[DFT (r2SCAN)] Zr3O4Te2 (I4/mmm, #139): mean atomic volume = 17.4 Å3/atom
[r2SCAN+rVV10] SrWO4 (P21/c): mean atomic volume = 14.6 Å3/atom
[DFT (r2SCAN)] Au2O (Pn-3m, #224): mean atomic volume = 17.6 Å3/atom
[r2SCANh] Sr7MgNb16O32 (Cm, #8): mean atomic volume = 13.1 Å3/atom
[hybrid DFT (HSE06)] In17GaMo3O36 (P1, #1): mean atomic volume = 12.2 Å3/atom
[r2SCAN+D4] Ga2(SO4)(TeO3)(OH)2 (P2_1/m, #11): mean atomic volume = 11.3 Å3/atom [expt.: volume 11.27 Å³/atom (100 K, diffraction)]
[DFT (r2SCAN)] AgAu7 (Fm-3m, #225): mean atomic volume = 17.6 Å3/atom
[r2SCAN+rVV10] Y2MoTe3O12 (Pnma): mean atomic volume = 13.9 Å3/atom [expt.: volume 13.95 Å³/atom (298 K, diffraction)]
[vdW-DF-cx] YFeSi (P4/nmm, #129): mean atomic volume = 17.2 Å3/atom
[r2SCAN+rVV10] Ag3BiTe4 (R3m, #160): mean atomic volume = 31.3 Å3/atom
[r2SCAN+rVV10] Ni2AuSn4 (R-3m, #166): mean atomic volume = 19.4 Å3/atom
[HSE06+D3] CuCd2AlTe4 (Pmn21): mean atomic volume = 29.7 Å3/atom